DFT results

CrSi (P213), +1% uniaxial strain along [111] by CHGNet 0.3.0 (machine-learned potential) -> energy relative to the unstrained cell 0.260 meV/atom, uniaxial stress, positive in tension 0.751 GPa
HgMg3Se2Te2 (Pmmm) by HSEsol -> computed band gap 0.00 eV
Co8Nb3Ta (P3m1), non-spin-polarized by r2SCAN meta-GGA -> density of states within about 0.4 eV of the Fermi level 1.385 states/eV per atom
Ba2LaNbO6 (C2/m), -2.4% biaxial strain in the (010) plane, other dimensions held by r2SCAN meta-GGA (remark: doubtful) -> hole mass (harmonic mean over directions) 1.374 m_e
O2PbSeZr (P4/mmm), under 5 GPa pressure by DFT (PBE) -> lattice constant a 4.128 Å, lattice constant c 5.373 Å, density 7.424 g/cm³, mean distance to the nearest neighbour 2.359 Å, shortest distance from O to its first shell of neighbours 2.064 Å, longest distance from O to its first shell of neighbours 2.065 Å
Mg3ZnO4 (Cmmm), -2% biaxial strain in the (001) plane by rigid-ion Morse (force field) -> volume 9.2 Å³ per atom
Al3La3N2O6 (Cm), +2.4% axial strain along [001] at fixed cross-section by DFT (PBEsol) -> mean electron mass 0.45 electron masses
C3Si2Ta3Zr2 (R3m) by PET-OMAD-S (machine-learned potential) -> volume 13.9 Å³ per atom
cubic sodium tantalum oxide, shear strain of +1.5% between the [110] and [001] directions by PET-OMAD-S (machine-learned potential) -> energy relative to the unstrained cell 0.627 meV/atom, shear stress 1.102 GPa
HfS8Sn2Ti (C2/m), shear strain of +1.5% between the [100] and [010] directions by MACE-MPA-0+D3(BJ) (machine-learned potential) -> energy relative to the unstrained cell 0.458 meV/atom, shear stress 0.445 GPa
Mn6N2NiPt (P4/mmm) by DFT (PBEsol) -> density of states within about 0.2 eV of the Fermi level 1.228 states/eV per atom
SnSi2CO8 (P-4m2) by DFT-LDA -> energy of formation -1.91 eV per atom
LiRu3Si2 (P6/mmm) by PW91 -> density of states within about 0.2 eV of the Fermi level 1.055 states/eV per atom, spin polarisation near the Fermi level 4.04 %, largest spin moment on one atom 0.279 μB
Co2HfSi2 (I4/mmm), +2.4% uniaxial strain along [001] by DFT-LDA -> lowest optical phonon at the zone centre (negative if imaginary) 143.8 cm⁻¹
As2Ba2LiNa (P-62m), (10-10)-plane biaxial strain: +3%, cell clamped out of plane by DFT (PBE) -> hole mass (harmonic mean over directions) 0.263 m_e, energy relative to the unstrained cell 11.48 meV/atom, mean in-plane stress, positive in tension 1.973 GPa
MnTiCl6, sheet, -2.4% biaxial strain in its plane by PBE+D2 -> ionization potential 6.14 eV
AuCrTe2 (P-3m1), ε_biax = -1% in the (11-20) plane by PET-OMat-S (machine-learned potential) -> energy relative to the unstrained cell 1.004 meV/atom, mean in-plane stress, positive in tension -0.678 GPa
fcc actinium by r2SCAN meta-GGA -> Poisson's ratio (Hill average) 0.286, longitudinal speed of sound in a polycrystal 2.141 km/s, transverse speed of sound in a polycrystal 1.172 km/s, elastic Debye temperature 108.5 K
N6W5Zr (P-31m) by DFT (PBE) -> energy of formation -0.37 eV per atom
CaHf2O6Pb (I-42m) by SCAN -> mean electron mass 0.45 electron masses
GeSiTi2 (Pmmm), ε_biax = +0.5% in the (001) plane by DFT (PBE) -> lattice constant a 3.680 Å, lattice constant b 3.802 Å, lattice constant c 4.429 Å, density 5.264 g/cm³, mean distance to the nearest neighbour 2.646 Å, shortest distance from Ge to its first shell of neighbours 2.646 Å
Ga3InO6 (Cm), under 9 GPa pressure by DFT (PBEsol) -> volume 10.4 Å³ per atom
BiSbSe2Te, 2D form, -2% in-plane biaxial strain by SCAN -> ionization potential 5.68 eV
CdO6W2Zn (R3) by DFT (PBEsol) -> volume 11.7 Å³ per atom
Sb3B5N8 (Pmm2), at 1 GPa by rev-vdW-DF2 -> volume 12.3 Å³ per atom
YSc2InN4 (I-4m2) by DFT (PBEsol) (remark: doubtful) -> static permittivity 74.6
CdO4SnZn (Pmma) by r2SCAN meta-GGA -> lowest optical phonon at the zone centre (negative if imaginary) 43.68 cm⁻¹
ZnS (zinc(II) sulfide) (P63/mmc) by MACE-MPA-0+D3(BJ) (machine-learned potential) -> energy of formation -0.62 eV per atom [measured: ZnS (zinc blende, F-43m): formation enthalpy -203 kJ/mol (298 K)]
Na (elemental sodium) (I4/mmm) by DFT (PBEsol) -> elastic constant C13 7.39 GPa, elastic constant C33 8.96 GPa, elastic constant C44 6.32 GPa, Poisson's ratio (Hill average) 0.341 [measured: Na (bcc, Im-3m): Poisson's ratio 0.34 (298 K, annealed)]
InGa3Te2Se2 (P3m1) by PBE+D3(BJ) -> lattice constant a 3.997 Å, lattice constant c 16.41 Å, density 5.391 g/cm³, mean distance to the nearest neighbour 2.583 Å, shortest distance from Ga to its first shell of neighbours 2.458 Å, longest distance from Ga to its first shell of neighbours 2.657 Å
2H-niobium disulphide by GFN1-xTB (tight binding) (remark: without LO-TO splitting) -> top optical phonon 340 cm⁻¹ [measured: NbS2 (3-layer polytype, R3m): highest zone-centre phonon 450 cm⁻¹ (Raman spectroscopy)]
wurtzite-derived zinc silicon nitride, under 20 GPa pressure by DFT (PBEsol) -> computed smallest direct gap 4.159 eV